Calculated properties

ZnCdSr$_{2}$O$_{2}$Se$_{2}$ (#156) by BLYP → harmonic mean of the directional hole effective masses 0.460 m_e
KCdCO$_{3}$H (#187) by PBEsol → formation energy from the elements -1.25 eV atom⁻¹
Mg2Sc2Pd3Pt9 (Cm), Cm order with 33% unlike pairs by r2SCAN → cell volume per atom 15.4 Å³ per atom
Mo2Co5Rh (Amm2), +3% biaxial strain in the (010) plane by PET-OMat-S (machine-learned potential) → cell volume per atom 12.5 Å³ per atom
rock-salt aluminum nitride, uniaxial [001] strain of -1.5% by PBEsol → electron band mass 0.40 m_e
Se (P21) by HSEsol → electron band mass 1.13 m_e
Al$_{2}$CoTi (#123) by mBEEF → formation energy from the elements -0.55 eV atom⁻¹
NaLiZnTe2 (P3m1), +3% biaxial strain in the (0001) plane by PBEsol → cell volume per atom 26.5 Å³ per atom
Ne (Im-3m) by LDA → cell volume per atom 14.6 Å³ per atom
SiC2N4 (Pn-3m), +3.6% biaxial strain in the (111) plane, other dimensions held by r2SCAN → median photon energy of the optical transitions 6.497 eV, elastic strain energy 35.99 meV atom⁻¹, mean biaxial stress (tension positive) 7.583 GPa
MnPt2 (Pnma) by LDA → near-Fermi-level density of states (DOS, window half-width ≈ 0.4 eV) 0.732 states/eV per atom, max. atomic spin moment m$_{s}$ 3.521 μB
C$_{14}$H$_{8}$N$_{2}$ (#4) by rVV10 (remark: doubtful: this method may have relaxed the cell to another structure than the given one) → wavenumber of the lowest-lying optical phonon at the Brillouin zone centre (negative if imaginary) 17.28 cm-1
bcc gallium (#229) by LDA → near-Fermi-level density of states (DOS, window half-width ≈ 0.2 eV) 0.398 states/eV per atom, average electron speed at the Fermi level 16.20 10⁵ m/s
InSn$_{3}$N (#221) by PBEsol → cell volume per atom 21.8 Å³ per atom
antiperovskite InSc$_{3}$N, biaxially strained by +1.2% in the (111) plane by r2SCAN → lattice parameter along the a axis 4.491 Å, crystallographic density D$_{x}$ 4.834 g/cm^3, mean NN distance 2.428 Å, smallest first-neighbour distance of scandium 2.246 Å, distance from scandium to the furthest atom in its first coordination sphere 2.246 Å, ε$_{zz}$ (z normal to the (111) plane) -0.519 % [experiment: unstrained InSc3N (cubic, Pm-3m): a = 4.448 Å]
strontium chloride (SrCl$_{2}$) (#58), with the lattice vectors of CaCl$_{2}$ by PBE0 → theoretical E$_{g}$ (direct) 7.784 eV [experiment: unstrained SrCl2 (Fm-3m): band gap = 7.5 eV (Cl K and L2)]
AlGd$_{3}$ (#99) by PBEsol (remark: not the ground state) → near-Fermi-level density of states (DOS, window half-width ≈ 0.4 eV) 1.482 states/eV per atom, max. atomic spin moment m$_{s}$ 7.229 μB
Sc4FeZn3 (P4/mmm) by LDA → near-Fermi-level density of states (DOS, window half-width ≈ 0.2 eV) 0.812 states/eV per atom
strontium stannate (SrSnO$_{3}$) (#74), uniaxial [010] strain of +1.2% by HSE06 (remark: doubtful) → harmonic mean of the directional hole effective masses 1.595 m_e
Mo4Ru2NiAl9 (P4mm), on the lattice of Ti4Ru2NiAl9 by HSE12s → near-Fermi-level density of states (DOS, window half-width ≈ 0.4 eV) 0.545 states/eV per atom
C$_{2}$H$_{4}$N$_{2}$Te$_{2}$ (#14) by r2SCAN → theoretical VBM–CBM gap 1.16 eV
Mg3S2Te (P63mc) by PBEsol → theoretical E$_{g}$ (direct) 1.397 eV
Co$_{4}$Si (#87), non-spin-polarized by r2SCAN → lattice parameter along the a axis 5.397 Å, lattice constant c 3.468 Å, crystallographic density D$_{x}$ 8.673 g/cm^3, mean NN distance 2.394 Å
Co$_{3}$Cr$_{2}$Mn (#12) by MACE-MPA-0 (machine-learned potential) → Hill-averaged shear modulus G$_{H}$ 104.3 GPa, VRH Young's modulus 262.2 GPa, ν$_{H}$ 0.257, polycrystalline longitudinal elastic wave velocity v$_{l}$ 6.127 km/s, isotropic aggregate V$_{S}$ 3.503 km/s, θ$_{D}$ from the mean sound velocity 522.1 K